| crystal | space group | case | lab value | functional | result |
|---|---|---|---|---|---|
| tetragonal SrC₂ | - | ε_biax = +2.4% in the (110) plane, all other strains zero | - | DFT-HSE06 | computed minimum vertical band gap 3.814 eV; elastic strain energy 9.500 meV atom⁻¹; mean biaxial stress (tension positive) 3.154 GPa |
| SrPb₂SnTe₄ | P2/m, #10 | - | - | DFT-r2SCAN | computed band gap 0.87 eV |
| Cd4HgS3Te2 | R3m | - | - | Stillinger-Weber (force field) | elastic stiffness coefficient c44 24.60 GPa; Poisson's ratio (Hill) 0.290; longitudinal acoustic velocity (polycrystalline average) 3.812 km/s; polycrystalline shear wave velocity 2.075 km/s; Debye characteristic temperature from elastic data 226.3 K |
| 2H-SiC | P6₃mc, #186 | -3% [0001] uniaxial strain | unstrained SiC (P63mc): volume = 10.34 Å³/atom (diffraction) | mBEEF | volume 10.0 Å³ per atom |
| Mg₃Zn₂S₃Se₂ | R3m, #160 | fixed Cd₃Zn₂S₃Se₂ cell | - | DFT-r2SCAN | average nearest-neighbor distance 2.455 Å; mean Mg-site bond distance (CN = 4) 2.527 Å |
| Y₄Cu₂LiAgC₂ | I4/mmm, #139 | - | - | DFT-r2SCAN | ΔHf -0.20 eV/atom |
| BaLaAgS3 | Cmcm | - | - | DFT-HSE06 | lattice parameter a 4.248 Å; cell length b 13.80 Å; unit cell dimension c 10.80 Å; density 5.041 g/cc; average nearest-neighbor distance 2.702 Å |
| LuScTe₂BrCl | Pmm2, #25 | (001) plane strained biaxially by -1.5% | - | PET-OMAD-S+D3(BJ) (machine-learned potential) | elastic strain energy 4.109 meV atom⁻¹; mean biaxial stress (tension positive) -1.603 GPa |
| Li₂NbPO₆ | R-3, #148 | - | - | DFT-PBEsol | elastic stiffness coefficient c13 111.3 GPa; elastic stiffness coefficient c33 349.2 GPa; elastic stiffness coefficient c44 153.1 GPa; Poisson's ratio (Hill) 0.198; longitudinal acoustic velocity (polycrystalline average) 9.139 km/s; polycrystalline shear wave velocity 5.610 km/s |
| SrNiO₃ | P6₃mc, #186 | - | - | DFT-HSE06 | computed band gap 3.18 eV |
| Zn₂Si | Fm-3m, #225 | (001) plane strained biaxially by +2% | - | r2SCAN+D4 | volume 16.6 Å³ per atom |
| KAuSe₂ | P4/mbm, #127 | ε_biax = -3% in the (100) plane, all other strains zero | - | DFT-HSE06 | computed band gap 1.73 eV |